Relaxed structures from a DFT study of I on Sb's site in AlSb (F-43m)

They can include metastable forms and reference structures, such as a clean host or a free molecule. Learned potentials proposed many of the starting structures, and made any amorphous part.

A periodic cell (Al27ISb26, charge -1, net moment 1 μB), relaxed in HSE06 with forces of up to 0.12 eV/Å left:
54
Lattice="9.2372 0 -9.2372 0 9.2372 -9.2372 9.2372 9.2372 0" pbc="T T T"
Al 15.424 15.437 -18.414
I 10.793 10.777 -16.94
Sb 13.846 13.839 -16.934
Sb 16.94 16.995 -16.878
Al 15.381 12.318 -15.382
Al 12.308 15.359 -15.404
Al 18.45 15.405 -15.417
Sb 10.766 7.714 -13.868
Sb 10.779 13.835 -13.867
Sb 16.942 13.864 -13.858
Sb 13.849 16.918 -13.862
Sb 7.645 10.772 -13.812
Sb 13.934 10.766 -13.778
Al 9.236 3.088 -12.322
Al 6.162 6.157 -12.315
Al 12.341 6.207 -12.291
Al 9.237 9.252 -12.305
Al 12.332 12.319 -12.331
Al 6.183 12.358 -12.291
Al 9.298 15.436 -12.293
Sb 10.795 4.628 -10.794
Sb 7.71 7.69 -10.767
Sb 4.661 10.77 -10.83
Sb 10.778 10.8 -10.777
Sb 7.715 13.92 -10.762
Sb 13.858 13.864 -10.77
Sb 10.832 16.991 -10.774
Sb 13.869 7.73 -10.726
Sb 17.032 10.864 -10.68
Al 9.224 12.336 -9.252
Al 12.296 15.404 -9.264
Al 6.153 3.088 -9.238
Al 9.251 6.142 -9.222
Al 6.172 9.251 -9.24
Al 12.3 9.251 -9.23
Sb 7.683 4.626 -7.678
Sb 4.611 7.712 -7.713
Sb 10.781 7.701 -7.696
Sb 7.699 10.802 -7.698
Sb 13.843 10.8 -7.689
Sb 10.772 13.873 -7.703
Al 9.247 9.251 -6.178
Al 3.091 3.12 -6.147
Al 6.185 6.205 -6.136
Al 3.194 9.207 -6.05
Al 15.362 9.238 -6.146
Al 9.125 3.094 -6.042
Sb 4.636 4.663 -4.602
Sb 7.751 7.73 -4.61
Sb 10.785 10.8 -4.633
Al 12.326 9.237 -3.113
Al 6.303 9.223 -2.938
Al 8.208 8.187 -1.03
Al 3.201 3.1 -0.117

A periodic cell (Al27ISb26, charge -2), relaxed in HSE06 with forces of up to 0.15 eV/Å left:
54
Lattice="9.2372 0 -9.2372 0 9.2372 -9.2372 9.2372 9.2372 0" pbc="T T T"
Al 15.182 15.227 -18.376
Sb 16.79 16.845 -17.127
Sb 13.611 13.576 -16.968
I 9.381 10.35 -16.388
Al 9.185 6.307 -15.487
Al 15.4 12.36 -15.376
Al 12.28 15.288 -15.414
Al 15.407 18.345 -15.441
Sb 10.899 7.892 -14.109
Sb 17.001 13.924 -13.922
Sb 13.84 16.843 -13.892
Sb 13.92 10.768 -13.832
Sb 7.444 10.753 -13.666
Sb 10.752 13.877 -13.729
Al 12.16 6.242 -12.377
Al 9.302 9.235 -12.425
Al 9.277 3.221 -12.316
Al 3.161 9.177 -12.317
Al 12.356 12.274 -12.287
Al 15.431 15.364 -12.337
Al 15.422 9.227 -12.246
Al 9.23 15.469 -12.172
Sb 7.839 7.623 -10.85
Sb 13.832 7.646 -10.789
Sb 10.776 10.755 -10.768
Sb 17.004 10.85 -10.821
Sb 13.888 13.846 -10.756
Sb 10.975 4.502 -10.698
Sb 4.689 10.68 -10.717
Sb 7.666 13.879 -10.695
Sb 10.846 17.006 -10.676
Al 9.367 6.077 -9.306
Al 6.32 9.144 -9.296
Al 6.205 3.059 -9.211
Al 3.154 6.171 -9.193
Al 12.343 9.216 -9.233
Al 9.26 12.32 -9.214
Al 3.021 11.415 -8.795
Sb 7.685 4.699 -7.699
Sb 4.738 7.71 -7.708
Sb 10.785 7.682 -7.684
Sb 7.718 10.773 -7.678
Sb 13.879 10.763 -7.675
Sb 10.79 13.89 -7.679
Al 3.212 9.648 -6.606
Al 3.098 3.087 -6.144
Al 6.165 6.183 -6.108
Al 9.28 9.255 -6.124
Al 8.864 3.296 -5.804
Sb 4.58 4.673 -4.581
Sb 7.733 7.716 -4.571
Sb 10.818 10.788 -4.558
Al 6.033 3.148 -2.929
Al 0.921 0.983 -0.514

A periodic cell (Al27ISb26, charge -4), relaxed in HSE06:
54
Lattice="9.2372 0 -9.2372 0 9.2372 -9.2372 9.2372 9.2372 0" pbc="T T T"
Al 9.221 9.704 -17.937
Sb 13.808 13.872 -16.959
Sb 16.902 16.936 -16.902
Al 9.613 11.217 -15.721
Al 15.303 12.32 -15.397
Al 12.195 15.242 -15.35
Al 9.186 6.183 -15.313
Al 11.79 9.663 -15.325
Al 15.32 18.369 -15.306
Sb 10.565 13.61 -14.015
Sb 7.743 10.652 -13.889
Sb 10.796 7.652 -13.764
Sb 13.782 10.772 -13.838
Sb 16.879 13.823 -13.827
Sb 13.712 16.838 -13.817
Al 15.401 9.269 -12.327
Al 12.242 12.369 -12.344
Al 15.315 15.348 -12.262
Al 9.371 15.385 -12.323
Al 9.201 3.08 -12.245
Al 9.156 9.11 -12.246
Al 12.249 18.437 -12.226
Sb 4.88 10.721 -11.046
Sb 13.842 7.763 -10.757
Sb 10.72 10.76 -10.777
Sb 7.721 13.909 -10.807
Sb 10.739 4.598 -10.701
Sb 7.624 7.603 -10.657
Sb 16.909 10.766 -10.704
Sb 13.751 13.853 -10.693
Sb 10.6 17.079 -10.608
Al 6.166 3.133 -9.178
Al 15.368 6.17 -9.23
Al 3.033 6.286 -9.188
Al 6.047 9.191 -9.182
Al 12.262 9.243 -9.199
Al 9.202 12.331 -9.229
Al 9.135 6.007 -9.134
I 2.702 10.698 -8.701
Sb 10.721 7.642 -7.675
Sb 7.645 10.773 -7.691
Sb 13.844 10.753 -7.653
Sb 10.737 13.893 -7.665
Sb 7.846 4.357 -7.5
Sb 4.475 7.81 -7.515
Al 6.176 6.116 -6.307
Al 3.059 3.084 -6.139
Al 9.187 9.211 -6.129
Sb 4.655 4.65 -4.672
Sb 7.672 7.63 -4.605
Sb 10.745 10.773 -4.584
Al 6.333 3.124 -3.261
Al 3.133 6.066 -2.979
Al 4.145 4.031 -1.116

A periodic cell (Al27ISb26, charge -3, net moment 1 μB), relaxed in HSE06 with forces of up to 0.10 eV/Å left:
54
Lattice="9.2372 0 -9.2372 0 9.2372 -9.2372 9.2372 9.2372 0" pbc="T T T"
Al 9.155 9.608 -17.911
Sb 13.927 13.949 -16.94
Sb 16.855 16.912 -16.852
Al 9.677 11.192 -15.823
Al 15.327 12.268 -15.378
Al 11.747 9.593 -15.283
Al 12.196 15.266 -15.345
Al 18.401 15.376 -15.321
Al 15.295 18.393 -15.287
Sb 10.56 13.608 -14.058
Sb 7.801 10.668 -13.951
Sb 10.703 7.654 -13.758
Sb 13.763 10.748 -13.84
Sb 16.866 13.807 -13.8
Sb 13.718 16.85 -13.79
Al 12.244 12.39 -12.365
Al 9.417 15.407 -12.352
Al 18.442 12.267 -12.26
Al 9.131 9.145 -12.214
Al 3.007 9.217 -12.201
Al 15.311 15.349 -12.241
Sb 4.937 10.796 -11.114
Sb 10.771 4.692 -10.839
Sb 13.862 7.739 -10.778
Sb 10.743 10.769 -10.785
Sb 7.772 13.914 -10.823
Sb 16.914 10.758 -10.682
Sb 13.747 13.852 -10.689
Sb 7.618 7.614 -10.644
Sb 10.59 17.087 -10.591
Al 6.189 3.165 -9.177
Al 3.031 6.293 -9.193
Al 6.028 9.223 -9.178
Al 12.29 9.25 -9.21
Al 9.226 12.325 -9.225
Al 9.176 6.035 -9.125
I 2.636 10.726 -8.726
Sb 10.755 7.662 -7.684
Sb 7.666 10.765 -7.697
Sb 13.863 10.774 -7.666
Sb 10.747 13.895 -7.668
Sb 7.876 4.387 -7.497
Sb 4.436 7.843 -7.516
Al 6.184 6.166 -6.33
Al 3.065 3.087 -6.145
Al 9.202 9.205 -6.133
Sb 4.663 4.668 -4.685
Sb 7.688 7.636 -4.61
Sb 10.763 10.765 -4.597
Al 6.417 3.159 -3.333
Al 3.108 6.187 -3.112
Al 6.187 9.273 -3.104
Al 3.674 3.525 -0.596
Al 6.215 6.207 -0.023

A periodic cell (Al27ISb26, charge -2, net moment 2 μB), relaxed in HSE06:
54
Lattice="9.2372 0 -9.2372 0 9.2372 -9.2372 9.2372 9.2372 0" pbc="T T T"
I 10.77 12.048 -16.943
Sb 14.008 13.963 -16.932
Sb 17.03 16.925 -16.894
Al 15.286 12.19 -15.375
Al 12.304 15.335 -15.405
Al 15.411 18.402 -15.399
Al 18.418 15.28 -15.32
Sb 13.59 10.544 -14.124
Sb 10.755 7.686 -13.93
Sb 7.681 10.731 -13.825
Sb 16.905 13.674 -13.815
Sb 13.87 16.867 -13.845
Sb 10.777 13.96 -13.701
Al 12.337 12.189 -12.426
Al 9.252 9.162 -12.316
Al 15.402 9.489 -12.309
Al 6.169 12.295 -12.308
Al 15.403 15.285 -12.308
Al 12.318 18.402 -12.302
Al 18.464 12.19 -12.193
Sb 10.797 4.717 -10.916
Sb 7.701 7.627 -10.771
Sb 13.924 7.772 -10.827
Sb 4.653 10.732 -10.794
Sb 10.777 10.741 -10.786
Sb 13.896 13.674 -10.806
Sb 7.706 13.863 -10.771
Sb 10.823 16.925 -10.681
Sb 17.209 10.543 -10.502
Al 12.395 15.281 -9.291
Al 9.265 6.089 -9.214
Al 6.159 9.163 -9.219
Al 12.339 9.206 -9.245
Al 15.52 12.19 -9.248
Al 9.239 12.289 -9.236
Al 0.589 9.198 -8.648
Sb 7.562 4.721 -7.681
Sb 4.544 7.689 -7.714
Sb 10.782 7.678 -7.693
Sb 7.689 10.741 -7.695
Sb 13.882 10.744 -7.686
Sb 10.787 13.828 -7.689
Al 2.512 9.197 -6.723
Al 3.096 3.052 -6.141
Al 6.093 6.26 -6.121
Al 9.232 9.206 -6.135
Al 8.933 3.422 -5.837
Sb 4.631 4.624 -4.607
Sb 10.791 10.743 -4.592
Sb 7.648 7.773 -4.55
Al 3.117 6.26 -3.147
Al 9.221 6.264 -2.991
Al 3.404 3.421 -0.303
Al 6.245 6.262 -0.018

A periodic cell (Al27ISb26, charge +2), relaxed in DD-RSH-CAM:
54
Lattice="9.2372 0 -9.2372 0 9.2372 -9.2372 9.2372 9.2372 0" pbc="T T T"
I 10.771 10.728 -16.948
Sb 13.881 13.879 -16.881
Sb 16.921 16.915 -16.901
Sb 16.936 13.877 -13.852
Sb 10.744 7.681 -13.841
Sb 7.684 10.746 -13.84
Sb 13.885 10.833 -13.829
Sb 10.838 13.882 -13.83
Sb 13.867 16.951 -13.848
Al 6.161 6.171 -12.316
Al 9.253 9.251 -12.287
Al 12.317 12.312 -12.269
Sb 10.727 4.64 -10.804
Sb 7.693 7.713 -10.785
Sb 13.852 7.701 -10.77
Sb 4.632 10.745 -10.791
Sb 10.782 10.779 -10.759
Sb 16.911 10.826 -10.804
Sb 7.702 13.847 -10.773
Sb 13.863 13.877 -10.777
Sb 10.813 16.912 -10.797
Al 9.242 6.203 -9.239
Al 6.187 9.249 -9.226
Al 12.317 9.233 -9.237
Al 9.236 12.31 -9.239
Al 15.354 12.307 -9.233
Al 12.303 15.362 -9.223
Sb 7.673 4.644 -7.755
Sb 4.636 7.677 -7.734
Sb 10.78 7.712 -7.699
Sb 7.715 10.778 -7.695
Sb 13.837 10.777 -7.701
Sb 10.776 13.832 -7.699
Al 3.081 3.076 -6.156
Al 12.32 6.206 -6.16
Al 9.238 9.232 -6.163
Al 15.37 9.25 -6.173
Al 6.205 12.313 -6.161
Al 9.255 15.363 -6.172
Al 6.159 6.153 -6.14
Al 9.066 3.275 -5.984
Al 3.253 9.084 -5.989
Sb 4.615 4.613 -4.622
Sb 7.706 7.697 -4.628
Sb 10.774 10.774 -4.641
Al 6.157 3.092 -3.078
Al 3.1 6.156 -3.078
Al 9.217 6.151 -3.081
Al 6.16 9.205 -3.081
Al 12.304 9.25 -3.108
Al 9.244 12.308 -3.124
Al 3.239 3.256 -0.159
Al 9.077 9.085 -0.166
Al 6.158 6.153 -0.021

A periodic cell (Al27ISb26, charge +1, net moment 1 μB), relaxed in DD-RSH-CAM:
54
Lattice="9.2372 0 -9.2372 0 9.2372 -9.2372 9.2372 9.2372 0" pbc="T T T"
I 10.768 10.717 -16.946
Sb 13.869 13.871 -16.919
Sb 16.914 16.912 -16.908
Sb 16.935 13.868 -13.856
Sb 13.86 16.935 -13.857
Sb 10.747 7.684 -13.845
Sb 7.672 10.753 -13.83
Sb 13.873 10.827 -13.847
Sb 10.802 13.873 -13.848
Al 6.163 6.168 -12.317
Al 9.242 9.246 -12.296
Al 12.309 12.324 -12.296
Sb 10.756 4.637 -10.796
Sb 7.703 7.699 -10.777
Sb 13.851 7.705 -10.779
Sb 4.648 10.751 -10.814
Sb 10.782 10.781 -10.771
Sb 16.915 10.82 -10.804
Sb 7.696 13.856 -10.784
Sb 13.861 13.869 -10.781
Sb 10.804 16.912 -10.803
Al 9.247 6.176 -9.231
Al 6.183 9.247 -9.24
Al 12.32 9.241 -9.237
Al 9.233 12.316 -9.25
Al 15.374 12.321 -9.232
Al 12.308 15.369 -9.234
Sb 7.683 4.638 -7.722
Sb 4.634 7.685 -7.736
Sb 10.783 7.71 -7.698
Sb 7.71 10.781 -7.702
Sb 13.851 10.781 -7.698
Sb 10.778 13.836 -7.703
Al 3.089 3.082 -6.155
Al 6.159 6.16 -6.153
Al 12.318 6.174 -6.165
Al 9.243 9.242 -6.164
Al 15.378 9.242 -6.161
Al 6.186 12.325 -6.174
Al 9.248 15.369 -6.171
Al 9.07 3.199 -6.002
Al 3.223 9.089 -6.021
Sb 4.62 4.626 -4.622
Sb 7.702 7.706 -4.633
Sb 10.782 10.78 -4.632
Al 6.157 3.087 -3.086
Al 3.09 6.158 -3.08
Al 9.218 6.151 -3.095
Al 6.154 9.219 -3.091
Al 12.315 9.24 -3.104
Al 9.25 12.32 -3.108
Al 3.242 3.196 -0.174
Al 9.083 9.078 -0.156
Al 6.151 6.151 -0.023

A periodic cell (Al27ISb26), relaxed in DD-RSH-CAM:
54
Lattice="9.2372 0 -9.2372 0 9.2372 -9.2372 9.2372 9.2372 0" pbc="T T T"
Al 15.414 15.412 -18.417
I 10.725 10.712 -16.989
Sb 13.848 13.841 -16.879
Sb 16.924 16.972 -16.882
Al 15.404 12.306 -15.366
Al 12.328 15.411 -15.387
Al 18.445 15.395 -15.422
Sb 10.754 7.702 -13.866
Sb 7.69 10.778 -13.855
Sb 10.838 13.845 -13.862
Sb 13.923 10.771 -13.786
Sb 16.944 13.868 -13.848
Sb 13.872 16.95 -13.84
Al 6.167 6.163 -12.309
Al 12.346 6.2 -12.292
Al 9.253 9.265 -12.302
Al 12.348 12.308 -12.305
Al 9.292 15.413 -12.298
Sb 10.749 4.635 -10.803
Sb 7.698 7.724 -10.777
Sb 4.624 10.78 -10.793
Sb 10.79 10.797 -10.763
Sb 7.718 13.906 -10.756
Sb 13.868 13.87 -10.766
Sb 10.831 16.97 -10.789
Sb 13.877 7.716 -10.729
Sb 17.022 10.829 -10.69
Al 15.386 12.301 -9.257
Al 12.293 15.395 -9.267
Al 9.244 6.185 -9.234
Al 12.315 9.244 -9.227
Al 6.171 9.266 -9.223
Al 9.234 12.33 -9.242
Sb 7.681 4.633 -7.725
Sb 4.611 7.702 -7.72
Sb 10.785 7.709 -7.692
Sb 7.71 10.798 -7.688
Sb 13.847 10.8 -7.69
Sb 10.776 13.871 -7.7
Al 3.087 3.111 -6.152
Al 9.25 9.246 -6.164
Al 15.37 9.241 -6.159
Al 9.167 3.19 -6.07
Al 6.187 6.197 -6.131
Al 3.197 9.187 -6.041
Sb 4.632 4.653 -4.607
Sb 7.749 7.717 -4.603
Sb 10.785 10.8 -4.63
Al 6.186 3.126 -3.059
Al 12.315 9.241 -3.106
Al 9.216 12.299 -3.092
Al 6.277 9.221 -2.965
Al 8.203 8.158 -1.035
Al 3.171 3.194 -0.084

A periodic cell (Al27ISb26, charge -1, net moment 1 μB), relaxed in DD-RSH-CAM:
54
Lattice="9.2372 0 -9.2372 0 9.2372 -9.2372 9.2372 9.2372 0" pbc="T T T"
Al 15.424 15.436 -18.408
I 10.783 10.765 -16.949
Sb 13.844 13.837 -16.932
Sb 16.946 17.002 -16.881
Al 15.382 12.318 -15.382
Al 12.307 15.36 -15.404
Al 18.45 15.406 -15.418
Sb 10.766 7.715 -13.87
Sb 10.781 13.834 -13.869
Sb 16.943 13.864 -13.858
Sb 13.849 16.918 -13.862
Sb 7.648 10.772 -13.815
Sb 13.933 10.767 -13.779
Al 9.236 3.086 -12.322
Al 6.163 6.157 -12.314
Al 12.342 6.208 -12.29
Al 9.238 9.25 -12.306
Al 12.332 12.318 -12.33
Al 6.184 12.359 -12.291
Al 9.303 15.435 -12.294
Sb 10.795 4.627 -10.794
Sb 7.711 7.691 -10.767
Sb 4.659 10.77 -10.828
Sb 10.778 10.801 -10.777
Sb 7.715 13.925 -10.761
Sb 13.858 13.864 -10.77
Sb 10.829 16.997 -10.768
Sb 13.874 7.731 -10.725
Sb 17.039 10.861 -10.673
Al 9.224 12.337 -9.253
Al 12.295 15.404 -9.263
Al 6.153 3.086 -9.238
Al 9.251 6.142 -9.222
Al 6.172 9.249 -9.239
Al 12.3 9.25 -9.231
Sb 7.684 4.625 -7.679
Sb 4.608 7.713 -7.712
Sb 10.781 7.702 -7.696
Sb 7.698 10.802 -7.699
Sb 13.842 10.799 -7.689
Sb 10.772 13.872 -7.704
Al 9.245 9.25 -6.178
Al 3.091 3.121 -6.147
Al 6.186 6.207 -6.136
Al 3.191 9.21 -6.053
Al 15.362 9.238 -6.147
Al 9.131 3.092 -6.048
Sb 4.636 4.664 -4.602
Sb 7.751 7.731 -4.605
Sb 10.785 10.8 -4.634
Al 12.325 9.237 -3.112
Al 6.303 9.229 -2.939
Al 8.204 8.182 -1.035
Al 3.194 3.097 -0.111

A periodic cell (Al27ISb26, charge -2), relaxed in DD-RSH-CAM with forces of up to 0.12 eV/Å left:
54
Lattice="9.2372 0 -9.2372 0 9.2372 -9.2372 9.2372 9.2372 0" pbc="T T T"
Al 15.187 15.229 -18.375
Sb 16.803 16.855 -17.142
Sb 13.617 13.583 -16.962
I 9.404 10.35 -16.369
Al 9.189 6.309 -15.489
Al 15.405 12.361 -15.369
Al 12.279 15.291 -15.411
Al 15.411 18.344 -15.449
Sb 10.906 7.889 -14.109
Sb 17.009 13.924 -13.916
Sb 13.847 16.843 -13.895
Sb 13.911 10.766 -13.838
Sb 7.441 10.746 -13.669
Sb 10.749 13.881 -13.727
Al 12.157 6.232 -12.373
Al 9.305 9.232 -12.429
Al 9.273 3.207 -12.305
Al 3.165 9.175 -12.319
Al 12.353 12.274 -12.289
Al 15.433 15.363 -12.336
Al 15.412 9.223 -12.248
Al 9.228 15.475 -12.17
Sb 7.847 7.619 -10.851
Sb 13.828 7.639 -10.789
Sb 10.774 10.755 -10.77
Sb 16.999 10.833 -10.811
Sb 13.889 13.842 -10.759
Sb 10.981 4.483 -10.681
Sb 4.689 10.685 -10.719
Sb 7.665 13.878 -10.698
Sb 10.851 17.003 -10.674
Al 9.368 6.07 -9.298
Al 6.326 9.146 -9.301
Al 6.2 3.053 -9.211
Al 3.158 6.165 -9.194
Al 12.341 9.213 -9.235
Al 9.26 12.321 -9.214
Al 3.017 11.447 -8.809
Sb 7.675 4.7 -7.702
Sb 4.732 7.722 -7.714
Sb 10.782 7.683 -7.682
Sb 7.717 10.777 -7.678
Sb 13.873 10.761 -7.673
Sb 10.791 13.891 -7.678
Al 3.197 9.67 -6.627
Al 3.093 3.084 -6.141
Al 6.157 6.191 -6.111
Al 9.277 9.257 -6.123
Al 8.856 3.304 -5.8
Sb 4.578 4.674 -4.584
Sb 7.729 7.718 -4.573
Sb 10.816 10.785 -4.554
Al 6.032 3.151 -2.935
Al 0.927 0.98 -0.503

A periodic cell (Al27ISb26, charge -4), relaxed in DD-RSH-CAM:
54
Lattice="9.2372 0 -9.2372 0 9.2372 -9.2372 9.2372 9.2372 0" pbc="T T T"
Al 9.234 9.704 -17.935
Sb 13.802 13.868 -16.961
Sb 16.905 16.942 -16.904
Al 9.62 11.225 -15.727
Al 15.301 12.318 -15.397
Al 9.186 6.185 -15.315
Al 11.788 9.662 -15.339
Al 12.19 15.238 -15.349
Al 15.319 18.369 -15.304
Sb 10.555 13.604 -14.02
Sb 7.749 10.656 -13.894
Sb 10.797 7.657 -13.767
Sb 13.776 10.767 -13.842
Sb 16.88 13.822 -13.828
Sb 13.708 16.836 -13.816
Al 15.403 9.27 -12.329
Al 12.241 12.371 -12.347
Al 15.314 15.348 -12.262
Al 9.373 15.384 -12.323
Al 9.2 3.077 -12.243
Al 9.154 9.11 -12.245
Al 12.244 18.434 -12.223
Sb 4.881 10.719 -11.048
Sb 13.843 7.763 -10.758
Sb 10.721 10.761 -10.78
Sb 7.719 13.912 -10.806
Sb 10.742 4.593 -10.695
Sb 7.623 7.602 -10.654
Sb 16.913 10.761 -10.698
Sb 13.749 13.853 -10.692
Sb 10.592 17.081 -10.604
Al 6.169 3.135 -9.177
Al 15.368 6.172 -9.225
Al 3.033 6.29 -9.188
Al 6.044 9.19 -9.178
Al 12.263 9.243 -9.2
Al 9.202 12.332 -9.229
Al 9.134 6.003 -9.13
I 2.711 10.707 -8.709
Sb 10.72 7.641 -7.675
Sb 7.645 10.773 -7.691
Sb 13.846 10.754 -7.654
Sb 10.738 13.895 -7.666
Sb 7.851 4.351 -7.49
Sb 4.471 7.812 -7.508
Al 6.176 6.115 -6.308
Al 3.059 3.085 -6.139
Al 9.186 9.21 -6.128
Sb 4.653 4.652 -4.668
Sb 7.671 7.627 -4.604
Sb 10.746 10.773 -4.584
Al 6.337 3.124 -3.264
Al 3.126 6.069 -2.98
Al 4.151 4.032 -1.121

A periodic cell (Al27ISb26, charge -3, net moment 1 μB), relaxed in DD-RSH-CAM:
54
Lattice="9.2372 0 -9.2372 0 9.2372 -9.2372 9.2372 9.2372 0" pbc="T T T"
Al 9.161 9.61 -17.912
Sb 13.926 13.949 -16.938
Sb 16.857 16.916 -16.853
Al 9.679 11.197 -15.826
Al 15.326 12.265 -15.377
Al 11.748 9.595 -15.289
Al 12.192 15.263 -15.344
Al 18.402 15.377 -15.321
Al 15.294 18.393 -15.285
Sb 10.552 13.601 -14.065
Sb 7.804 10.672 -13.954
Sb 10.704 7.658 -13.76
Sb 13.76 10.745 -13.841
Sb 16.866 13.807 -13.8
Sb 13.714 16.849 -13.789
Al 12.243 12.392 -12.368
Al 9.42 15.405 -12.354
Al 18.441 12.265 -12.259
Al 9.128 9.145 -12.213
Al 3.004 9.216 -12.197
Al 15.311 15.348 -12.24
Sb 4.939 10.794 -11.116
Sb 10.768 4.691 -10.838
Sb 13.862 7.742 -10.778
Sb 10.744 10.77 -10.787
Sb 7.774 13.916 -10.823
Sb 16.915 10.755 -10.68
Sb 13.745 13.852 -10.688
Sb 7.617 7.613 -10.639
Sb 10.584 17.088 -10.588
Al 6.191 3.167 -9.176
Al 3.031 6.296 -9.192
Al 6.024 9.223 -9.175
Al 12.29 9.252 -9.21
Al 9.226 12.325 -9.226
Al 9.175 6.032 -9.121
I 2.64 10.724 -8.73
Sb 10.755 7.662 -7.684
Sb 7.666 10.764 -7.697
Sb 13.865 10.775 -7.667
Sb 10.749 13.897 -7.669
Sb 7.883 4.379 -7.489
Sb 4.433 7.845 -7.51
Al 6.186 6.164 -6.332
Al 3.065 3.087 -6.146
Al 9.201 9.204 -6.133
Sb 4.663 4.67 -4.686
Sb 7.688 7.632 -4.61
Sb 10.764 10.764 -4.597
Al 6.419 3.163 -3.335
Al 3.108 6.187 -3.111
Al 6.188 9.273 -3.105
Al 3.677 3.527 -0.599
Al 6.214 6.208 -0.023

A periodic cell (Al27ISb26, charge -2, net moment 2 μB), relaxed in DD-RSH-CAM:
54
Lattice="9.2372 0 -9.2372 0 9.2372 -9.2372 9.2372 9.2372 0" pbc="T T T"
I 10.769 12.051 -16.944
Sb 14.01 13.963 -16.929
Sb 17.034 16.928 -16.897
Al 15.283 12.186 -15.373
Al 12.304 15.334 -15.405
Al 15.41 18.4 -15.401
Al 18.417 15.28 -15.319
Sb 13.588 10.537 -14.126
Sb 10.758 7.689 -13.933
Sb 7.683 10.728 -13.827
Sb 16.905 13.671 -13.814
Sb 13.87 16.867 -13.846
Sb 10.78 13.96 -13.699
Al 12.339 12.185 -12.428
Al 9.254 9.161 -12.315
Al 15.402 9.493 -12.309
Al 6.169 12.292 -12.308
Al 15.403 15.284 -12.308
Al 12.316 18.4 -12.303
Al 18.462 12.186 -12.19
Sb 10.795 4.717 -10.918
Sb 7.701 7.627 -10.771
Sb 13.926 7.774 -10.829
Sb 4.651 10.728 -10.792
Sb 10.778 10.742 -10.786
Sb 13.897 13.671 -10.807
Sb 7.705 13.863 -10.772
Sb 10.821 16.928 -10.678
Sb 17.211 10.536 -10.5
Al 12.396 15.281 -9.292
Al 9.265 6.087 -9.214
Al 6.159 9.161 -9.217
Al 12.339 9.205 -9.245
Al 15.522 12.187 -9.25
Al 9.239 12.29 -9.236
Al 0.59 9.205 -8.647
Sb 7.56 4.721 -7.684
Sb 4.54 7.692 -7.711
Sb 10.782 7.678 -7.693
Sb 7.689 10.742 -7.694
Sb 13.882 10.745 -7.688
Sb 10.787 13.83 -7.689
Al 2.511 9.205 -6.724
Al 3.096 3.052 -6.141
Al 6.092 6.261 -6.119
Al 9.232 9.205 -6.135
Al 8.933 3.424 -5.837
Sb 4.631 4.624 -4.606
Sb 10.79 10.745 -4.592
Sb 7.646 7.775 -4.548
Al 3.119 6.261 -3.147
Al 9.22 6.265 -2.991
Al 3.404 3.424 -0.303
Al 6.246 6.263 -0.02

A periodic cell (Al27ISb26, charge -2), relaxed in DD-RSH-CAM:
54
Lattice="9.2372 0 -9.2372 0 9.2372 -9.2372 9.2372 9.2372 0" pbc="T T T"
Al 9.826 9.264 -17.892
Sb 14.011 13.928 -16.954
I 10.778 12.11 -16.934
Sb 17.029 16.95 -16.89
Al 11.746 9.258 -15.96
Al 12.298 15.32 -15.411
Al 15.39 18.392 -15.402
Al 18.412 15.294 -15.317
Sb 13.594 10.526 -14.118
Sb 10.755 7.705 -13.93
Sb 13.865 16.844 -13.85
Sb 7.654 10.703 -13.798
Sb 16.907 13.669 -13.817
Sb 10.755 13.925 -13.699
Al 12.34 6.275 -12.385
Al 12.344 12.173 -12.419
Al 9.258 9.152 -12.298
Al 15.403 9.517 -12.309
Al 6.17 12.315 -12.306
Al 15.404 15.272 -12.308
Al 12.314 18.39 -12.321
Sb 10.814 4.689 -10.921
Sb 7.706 7.608 -10.767
Sb 13.92 7.776 -10.823
Sb 4.679 10.704 -10.82
Sb 10.773 10.746 -10.777
Sb 13.895 13.669 -10.805
Sb 7.709 13.877 -10.765
Sb 10.827 16.944 -10.684
Sb 17.207 10.531 -10.507
Al 15.513 12.176 -9.257
Al 12.4 15.295 -9.296
Al 9.272 6.081 -9.207
Al 15.482 6.279 -9.238
Al 6.177 9.153 -9.214
Al 12.336 9.208 -9.242
Al 9.243 12.303 -9.23
Sb 7.557 4.692 -7.664
Sb 4.544 7.712 -7.714
Sb 10.784 7.672 -7.691
Sb 7.699 10.746 -7.698
Sb 13.872 10.748 -7.683
Sb 10.786 13.85 -7.689
Al 3.092 3.066 -6.147
Al 6.092 6.276 -6.136
Al 9.236 9.208 -6.137
Al 6.055 12.173 -6.129
Al 8.939 3.366 -5.848
Sb 4.628 4.635 -4.611
Sb 7.653 7.777 -4.554
Sb 10.796 10.748 -4.601
Al 9.236 6.278 -2.992
Al 9.22 12.176 -2.964
Al 3.391 3.366 -0.298
